Computed values

1. Ge3N4 (I-43d): DFT (PBEsol) a-axis length 6.811 Å, crystallographic density Dx 5.758 g/cm^3, nearest-neighbor distance averaged over all atoms 1.849 Å; vs lab value: Ge3N4 (rhombohedral, R-3): density 5.25 g/cm³ (pycnometry)
2. orthorhombic barium iron niobium oxide Ba2FeNbO6 (Pmm2): DFT (PBE) a-axis length 4.035 Å, unit-cell parameter b 8.476 Å, unit cell dimension c 4.053 Å, crystallographic density Dx 6.223 g/cm^3, nearest-neighbor distance averaged over all atoms 2.150 Å
3. trigonal vanadium molybdenum selenide VMoSe2 (P-3m1): DFT (PBE) (remark: doubtful) a-axis length 3.370 Å, unit cell dimension c 6.634 Å, crystallographic density Dx 7.758 g/cm^3, nearest-neighbor distance averaged over all atoms 2.534 Å
4. monoclinic TiNiGeSi (Pm), uniaxially strained by +1% along [100]: DFT (PBEsol) a-axis length 6.003 Å, unit-cell parameter b 2.881 Å, unit cell dimension c 6.470 Å, crystallographic density Dx 6.153 g/cm^3, nearest-neighbor distance averaged over all atoms 2.421 Å, minimum first-shell coordination distance d_min of Si 2.341 Å
5. cadmium nickel titanium telluride CdNiTiTe4, 2D sheet: DFT (PBE) a-axis length 3.817 Å, nearest-neighbor distance averaged over all atoms 2.755 Å, z_max − z_min of the atomic positions 10.74 Å, minimum first-shell coordination distance d_min of Ti 2.757 Å, largest Ti–ligand distance in the first coordination shell 2.885 Å
6. hexagonal Ti3Pd3GeSi2 (P-62m): DFT (r2SCAN) a-axis length 6.449 Å, unit cell dimension c 3.775 Å, crystallographic density Dx 7.225 g/cm^3, nearest-neighbor distance averaged over all atoms 2.516 Å, minimum first-shell coordination distance d_min of Ti 2.692 Å, largest Ti–ligand distance in the first coordination shell 3.354 Å
7. rhombohedral silver indium telluride AgInTe2 (R3m): DFT (PBE) a-axis length 4.662 Å, unit cell dimension c 22.46 Å, crystallographic density Dx 5.630 g/cm^3, nearest-neighbor distance averaged over all atoms 2.801 Å, shortest Ag–X distance (X any atom) 2.749 Å; vs lab value: AgInTe2 (chalcopyrite, I-42d): density 6.08 g/cm³
8. orthorhombic SiPBr (Ima2), uniaxially strained by +1% along [001]: PBE+D3(BJ) a-axis length 5.751 Å, unit-cell parameter b 4.860 Å, unit cell dimension c 11.32 Å, crystallographic density Dx 2.917 g/cm^3, nearest-neighbor distance averaged over all atoms 2.266 Å, minimum first-shell coordination distance d_min of P 2.155 Å
9. trigonal ordered HfS0.5Se1.5 (P-3m1), under biaxial strain of -1% in the (0001) plane: PBE+D3(BJ) a-axis length 3.648 Å, unit cell dimension c 24.10 Å, crystallographic density Dx 7.483 g/cm^3, nearest-neighbor distance averaged over all atoms 2.615 Å, minimum first-shell coordination distance d_min of Hf 2.533 Å, largest Hf–ligand distance in the first coordination shell 2.667 Å
10. orthorhombic CGeSi4 (Imm2), uniaxially strained by +1.5% along [100]: DFT (PBEsol) a-axis length 3.641 Å, unit-cell parameter b 3.580 Å, unit cell dimension c 15.44 Å, crystallographic density Dx 3.251 g/cm^3, nearest-neighbor distance averaged over all atoms 2.174 Å, minimum first-shell coordination distance d_min of Ge 2.323 Å
11. orthorhombic Tm-Co-Ga compound Tm2Co3Ga9 (Cmcm): DFT (PBE) a-axis length 12.70 Å, unit-cell parameter b 7.361 Å, unit cell dimension c 9.374 Å
12. monoclinic ordered Hf0.125Zr0.875N (C2/m), under biaxial strain of -2.25% in the (001) plane: DFT (PBEsol) a-axis length 10.87 Å, unit-cell parameter b 6.287 Å, unit cell dimension c 5.654 Å, crystallographic density Dx 8.429 g/cm^3, nearest-neighbor distance averaged over all atoms 2.240 Å, minimum first-shell coordination distance d_min of Zr 2.251 Å
13. rhombohedral PbSb2O6 (R-3m), P = 3 GPa: DFT (PBE) a-axis length 10.49 Å, unit cell dimension c 11.19 Å, crystallographic density Dx 7.657 g/cm^3, nearest-neighbor distance averaged over all atoms 2.056 Å, minimum first-shell coordination distance d_min of Pb 2.413 Å, largest Pb–ligand distance in the first coordination shell 2.803 Å
14. triclinic Mn3Sn3GeO8 (P1): PBE+U a-axis length 7.195 Å, unit-cell parameter b 7.233 Å, unit cell dimension c 12.80 Å
15. tetragonal NbZrSi2O8 (I-4m2): DFT (PBEsol) a-axis length 6.597 Å, unit cell dimension c 5.918 Å, crystallographic density Dx 4.750 g/cm^3, nearest-neighbor distance averaged over all atoms 1.713 Å, minimum first-shell coordination distance d_min of Zr 2.138 Å, largest Zr–ligand distance in the first coordination shell 2.236 Å
16. monoclinic ordered Ga0.25Al0.75N (Pm), uniaxially strained by +2.4% along [100]: DFT (PBEsol) a-axis length 5.549 Å, unit-cell parameter b 3.109 Å, unit cell dimension c 10.03 Å, crystallographic density Dx 3.966 g/cm^3, nearest-neighbor distance averaged over all atoms 1.905 Å, minimum first-shell coordination distance d_min of N 1.896 Å
17. wurtzite CuCl (P63mc): DFT (PBE) a-axis length 3.830 Å, unit cell dimension c 6.340 Å, crystallographic density Dx 4.081 g/cm^3, nearest-neighbor distance averaged over all atoms 2.341 Å, minimum first-shell coordination distance d_min of Cu 2.341 Å, largest Cu–ligand distance in the first coordination shell 2.362 Å; vs lab value: a = 3.91, c = 6.42 Å (high-temperature form, above 412 C); CuCl (F-43m): density 4139 kg/m³
18. monoclinic CoNi3GeSi3 (Pm), under biaxial strain of -2.4% in the (001) plane: DFT-LDA a-axis length 5.052 Å, unit-cell parameter b 3.147 Å, unit cell dimension c 5.790 Å, crystallographic density Dx 7.070 g/cm^3, nearest-neighbor distance averaged over all atoms 2.239 Å, minimum first-shell coordination distance d_min of Si 2.216 Å
19. Bi2O2Se (I4/mmm): DFT (PBEsol) a-axis length 3.874 Å, unit cell dimension c 12.15 Å, crystallographic density Dx 9.631 g/cm^3, nearest-neighbor distance averaged over all atoms 2.504 Å; vs lab value: a = 3.88, c = 12.16 Å (tetragonal layered)
20. trigonal TaSi5C6 (P3m1), under biaxial strain of +1% in the (0001) plane: DFT (PBE) a-axis length 3.170 Å, unit cell dimension c 15.69 Å, crystallographic density Dx 4.786 g/cm^3, nearest-neighbor distance averaged over all atoms 1.928 Å, minimum first-shell coordination distance d_min of Si 1.901 Å, largest Si–ligand distance in the first coordination shell 1.933 Å
21. SnPbSeTe (P4/mmm): DFT (PBEsol) a-axis length 4.383 Å, unit cell dimension c 6.232 Å, crystallographic density Dx 7.385 g/cm^3, nearest-neighbor distance averaged over all atoms 3.100 Å, minimum first-shell coordination distance d_min of Pb 3.100 Å, largest Pb–ligand distance in the first coordination shell 3.116 Å
22. tetragonal rubidium manganese mercury fluoride Rb2MnHgF6 (I4/mmm): PBE+U a-axis length 6.313 Å, unit cell dimension c 8.912 Å
23. trigonal ZrSn4S8Se2 (P3m1): rev-vdW-DF2 a-axis length 3.715 Å, unit cell dimension c 29.55 Å, crystallographic density Dx 4.611 g/cm^3, nearest-neighbor distance averaged over all atoms 2.612 Å
24. tetragonal LaVO2S (P4/mmm): DFT (PBEsol) a-axis length 3.915 Å, unit cell dimension c 4.606 Å, crystallographic density Dx 5.972 g/cm^3, nearest-neighbor distance averaged over all atoms 2.189 Å, minimum first-shell coordination distance d_min of V 1.958 Å, largest V–ligand distance in the first coordination shell 1.958 Å